When zinc silicon nitride [P3m1, trigonal] (at p = 4.5 GPa) is calculated with GW (G₀W₀@PBE), the calculated lowest direct bandgap is 2.128 eV.
When fluorite cadmium fluoride is calculated with DFT-PBEsol, the calculated lowest direct bandgap is 3.384 eV. Measurements on CdF2 (Fm-3m) find a smallest direct gap of 8.4 eV.